First-principles data

formula & symmetry & system & measured & method & remark & result \\
\hline
ScGaAl2N4 & P-42m, No. 111 & +1.6% biaxial strain in the (001) plane, other dimensions held & - & DFT (PBEsol) & - & mean NN distance 1.959 Å; minimum first-shell coordination distance d_min of N 1.934 Å; maximum first-shell N–neighbour separation r_max 2.071 Å \\
rhombohedral LaGaO3 & R-3c & - & volume 11.91 Å³/atom (diffraction) & SevenNet-0 (machine-learned potential) & - & average volume per atom 12.2 Å³/atom \\
Co2BeGa & Fm-3m, No. 225 & - & - & DFT (PBEsol) & doubtful & density of states N(E) averaged over approximately EF ± 0.2 eV 0.491 states/eV per atom \\
Rb2NaFeF5 & P4/mbm, No. 127 & - & - & PBE+U & - & net magnetic moment μ 0.44 μB per atom \\
InBi & Pmmn & -3% biaxial strain in the (001) plane, other dimensions held & - & RPBE+D3 & - & D(EF) 0.418 states/eV per atom \\
Ba2InTaO6 & P4/mmm & -1.5% biaxial strain in the (110) plane & - & PET-OMat-S (machine-learned potential) & - & average volume per atom 14.6 Å³/atom \\
WTiO4 & Cmmm, No. 65 & +1.5% shear strain between [010] and [100] & - & DFT (PBEsol) & - & mean NN distance 1.969 Å; minimum first-shell coordination distance d_min of W 1.953 Å; maximum first-shell W–neighbour separation r_max 2.014 Å \\
Pr3InN & Pm-3m, No. 221 & - & a = 5.01 Å (cubic) & DFT (PBEsol) & - & cell length a 4.851 Å; crystal density 8.023 g/cc; mean NN distance 2.626 Å; minimum first-shell coordination distance d_min of Pr 2.426 Å; maximum first-shell Pr–neighbour separation r_max 2.426 Å \\
NbS2 & - & 2D sheet & - & revPBE & - & density of states N(E) averaged over approximately EF ± 0.2 eV 0.909 states/eV per atom \\
AuAg2CuIn12 & Pmm2, No. 25 & +0.8% biaxial strain in the (100) plane & - & DFT (r2SCAN) & - & density of states N(E) averaged over approximately EF ± 0.4 eV 0.331 states/eV per atom; avg. in-plane stress (+ = tension) 0.565 GPa \\
ScCo6InN2 & P4/mmm, No. 123 & -3% biaxial strain in the (001) plane & - & DFT (PBEsol) & - & average volume per atom 10.5 Å³/atom \\
B3N2P & Imm2, No. 44 & +1.5% shear strain between [001] and [100] & - & PBE+D3 & - & E_strain 1.490 meV/atom; stress in shear 4.123 GPa \\
CuInPI & I212121 & -1.5% biaxial strain in the (100) plane & - & PET-OMat-S (machine-learned potential) & - & average volume per atom 27.4 Å³/atom \\
Ga3AlAs4 & P3m1, No. 156 & -0.75% uniaxial strain along [0001] & Ga0.75Al0.25As (alloy, F-43m): band gap 1.81 eV (film, 300 K, direct, reflectivity) & GW (G₀W₀@PBE) & - & calculated smallest valence-to-conduction band gap at the same k-point 1.329 eV \\
AlBN2 & R3m, No. 160 & -0.5% uniaxial strain along [0001] & - & DFT (PBEsol) & - & average volume per atom 8.2 Å³/atom \\
KCaZrTaO6 & F-43m, No. 216 & at 4 GPa & - & DFT (r2SCAN) & - & cell length a 8.063 Å; crystal density 5.668 g/cc; mean NN distance 2.155 Å; minimum first-shell coordination distance d_min of Ca 2.851 Å; maximum first-shell Ca–neighbour separation r_max 2.851 Å; ΔV/V -2.045 % \\